Q: What does r2SCAN give for trigonal MgZn₂N₂ (P3̄m1) (+1% (0001) biaxial strain)?
A: The volume per atom is 11.0 Å³/atom.

Task: estimate the LDA result for Janus SnSSe (ε_[112̄0] = +1%, uniaxial).
Answer: volume per atom 23.1 Å³/atom

Task: estimate the HSEsol result for ScMo5 (C2/m) (-1.5% biaxial strain in the (001) plane).
Answer: volume per atom 15.4 Å³/atom

Q: What does PET-OMat-S+D3(BJ) (machine-learned potential) give for InGaSSe (R3m) (-3% biaxial strain in the (0001) plane)?
A: The volume per atom is 24.0 Å³/atom.

Task: estimate the WC result for monoclinic Tl₃TeBr (C2/m) (+1.5% (100) biaxial strain).
Answer: volume per atom 35.4 Å³/atom

Task: estimate the HSE06 result for tetragonal NaLiTeO₄ (I4̄) (ε_[110] = +1.6%, uniaxial).
Answer: volume per atom 16.6 Å³/atom

Task: estimate the r2SCAN result for ScHf3N2S2 (P3m1).
Answer: volume per atom 14.3 Å³/atom

When BaZnO2 (P3121) is measured, the volume is 17.00 Å³/atom (diffraction).
Task: estimate the HSE06 result for orthorhombic BaZnO₂ (barium zincate) (Cmcm).
Answer: volume per atom 15.5 Å³/atom

As measured, BaAl2Te4 (P4/nbm) has a volume of 34.77 Å³/atom (diffraction).
Task: estimate the PBEsol result for tetragonal BaAl₂Te₄ (I422).
Answer: volume per atom 33.9 Å³/atom

Task: estimate the PBEsol result for orthorhombic InAl₂NAs₂ (Imm2).
Answer: volume per atom 19.6 Å³/atom

Task: estimate the HSE06 result for tetragonal K₂InH₅ (P4/mmm).
Answer: volume per atom 18.1 Å³/atom

Task: estimate the HSE06 result for hexagonal CrNiP (P6̄2m).
Answer: volume per atom 12.1 Å³/atom

Task: estimate the LDA+U result for NiHgF6 (R-3).
Answer: volume per atom 11.4 Å³/atom

Task: estimate the PET-MAD-S 1.6 (machine-learned potential) result for monoclinic K₂NaH₂F (Cm) (-1.2% (001) biaxial strain).
Answer: volume per atom 18.0 Å³/atom

Task: estimate the PBEsol result for cubic perovskite caesium tantalate.
Answer: volume per atom 13.7 Å³/atom

Experimentally, BAs (F-43m) has a volume of 13.63 Å³/atom (diffraction).
Task: estimate the r2SCAN result for cubic boron arsenide.
Answer: volume per atom 13.7 Å³/atom

Q: What does Hartree-Fock+SOC give for tetragonal MgGeP₂ (magnesium germanium phosphide) (I4̄2d) (P = 1.5 GPa)?
A: The volume per atom is 22.4 Å³/atom.

Q: What does OFR2 give for orthorhombic RuAu (Fddd)?
A: The volume per atom is 15.1 Å³/atom.

Q: What does PBEsol give for orthorhombic Ru₃Rh (Pmm2)?
A: The volume per atom is 13.4 Å³/atom.

Q: What does r2SCAN+SOC give for orthorhombic TaWMoSi₆ (Fmm2)?
A: The volume per atom is 13.7 Å³/atom.

Q: What does r2SCAN give for CdZn3O4 (R3m)?
A: The volume per atom is 12.8 Å³/atom.

Q: What does r2SCAN give for rhombohedral Ge₄SSeTe₂ (R3̄m) (P = 1.5 GPa)?
A: The volume per atom is 23.1 Å³/atom.

Q: What does HSE12 give for rhombohedral InBiTe₂ (R3̄m)?
A: The volume per atom is 33.7 Å³/atom.

Q: What does LAK give for trigonal Cu₂Al₃ (P3̄m1)?
A: The volume per atom is 14.9 Å³/atom.

Task: estimate the HSE06 result for monoclinic Cu₂CdSiSTe₃ (Cm).
Answer: volume per atom 25.8 Å³/atom

Task: estimate the PET-OMat-S (machine-learned potential) result for tetragonal Mo₂Si (P4/nmm).
Answer: volume per atom 15.1 Å³/atom

Task: estimate the PBEsol result for trigonal GaB₂P₂Sb (P3m1) (P = 10 GPa).
Answer: volume per atom 15.2 Å³/atom

Task: estimate the PBEsol result for cubic Sr₃GeO₅ (P4̄3m) (P = 15 GPa).
Answer: volume per atom 14.5 Å³/atom

Q: What does PET-OMat-S (machine-learned potential) give for hexagonal MgRh₅ (P6̄2m)?
A: The volume per atom is 14.4 Å³/atom.

Task: estimate the r2SCAN result for trigonal Al₄PAs₃ (P3m1).
Answer: volume per atom 22.3 Å³/atom

In the lab, SrAl2B2O7 (R32) shows a volume of 13.84 Å³/atom (diffraction).
Q: What does r2SCAN give for rhombohedral SrAl₂B₂O₇ (R32)?
A: The volume per atom is 13.9 Å³/atom.

Task: estimate the PBEsol result for tetragonal Cd₄SSeTe₂ (I4̄2m).
Answer: volume per atom 30.1 Å³/atom